When trigonal AgYS2 (P3m1) is calculated with r2SCAN meta-GGA (remark: without LO-TO splitting), the highest optical phonon frequency at Γ is 320 cm-1.
We ran r2SCAN meta-GGA on trigonal In4P2AsSb (P3m1) ((0001) in-plane biaxial strain of -1%) (remark: without LO-TO splitting) and found that its highest optical phonon frequency at Γ is 322 cm-1.
When monoclinic Al3BN2P2 (Cm) is calculated with GGA-PBEsol (remark: without LO-TO splitting), the highest optical phonon frequency at Γ is 769 cm-1.
We ran r2SCAN+D3(BJ)-ATM on chalcopyrite zinc silicon phosphide (remark: without LO-TO splitting) and found that its highest optical phonon frequency at Γ is 495 cm-1. In the lab, it shows a highest zone-centre phonon of 494 cm⁻¹ (optical phonon spectroscopy).
When trigonal Ag2NaRbSe2 (P-3m1) is calculated with PET-MAD-S 1.6 (machine-learned potential) (remark: without LO-TO splitting), the highest optical phonon frequency at Γ is 167 cm-1.
We ran GGA-PBEsol on monoclinic SnMgLi2Te4 (P2/m) (remark: without LO-TO splitting) and found that its highest optical phonon frequency at Γ is 253 cm-1.
When TiTa2W3N6 (P3m1) is calculated with PET-OMat-S (machine-learned potential) (remark: without LO-TO splitting), the highest optical phonon frequency at Γ is 620 cm-1.
We ran GGA-PBEsol on GaPV2O8 (C2/m) (remark: without LO-TO splitting) and found that its highest optical phonon frequency at Γ is 866 cm-1.
We ran GGA-PBEsol on tetragonal CuYBC (P4/nmm) (remark: without LO-TO splitting) and found that its highest optical phonon frequency at Γ is 1224 cm-1.
We ran GGA-PBEsol on monoclinic HgCdMgSe3 (Cm) (remark: without LO-TO splitting) and found that its highest optical phonon frequency at Γ is 275 cm-1.
We ran PET-MAD-S 1.6 (machine-learned potential) on monoclinic La3SbBiAs (C2/c) (pressurized to 2 GPa) (remark: without LO-TO splitting) and found that its highest optical phonon frequency at Γ is 147 cm-1.
We ran HSEsol on cubic MnCrNb2 (Fm-3m) (remark: doubtful: a missing or small moment may come from starting with too little spin, or none; without LO-TO splitting) and found that its highest optical phonon frequency at Γ is 284 cm-1.